Ru7Rh in Fm-3m, no. 225 | GFN1-xTB (tight binding) | volume per atom: 14.1 Å3/atom
HfW2C2 in C2/m, no. 12 | HISS | volume per atom: 12.1 Å3/atom
Cs2NaTa3O9 in P-3m1, no. 164 | r2SCAN+D3(BJ)-ATM | volume per atom: 13.3 Å3/atom
FrBiBr6 in R-3, no. 148, +1.5% (11-20) biaxial strain | PET-MAD-S 1.6 (machine-learned potential) | volume per atom: 36.1 Å3/atom
ZrNbAl in I4/mmm, no. 139 | PET-MAD-S 1.6 (machine-learned potential) | volume per atom: 19.8 Å3/atom
CGe2Pb5 in I-42m, no. 121 | HSE06 hybrid DFT | volume per atom: 29.8 Å3/atom
CsLiCdSe2 in I-4m2, no. 119 | TM | volume per atom: 27.6 Å3/atom
scandium oxysulfide in P-3m1, no. 164 | DFT (PBEsol) | volume per atom: 13.2 Å3/atom [lab value: Sc2O2S (P63/mmc): volume 13.43 Å³/atom (diffraction)]
CaPb2Br2Cl4 in Cm, no. 8 | rVV10 | volume per atom: 31.2 Å3/atom
GaAl3N3As in Cm, no. 8, under 6 GPa | HSE06 hybrid DFT | volume per atom: 12.7 Å3/atom
NbWMo2 in Imm2, no. 44 | r2SCAN meta-GGA | volume per atom: 16.2 Å3/atom
YPt4Ag in F-43m, no. 216 | DFT (PBEsol) | volume per atom: 17.4 Å3/atom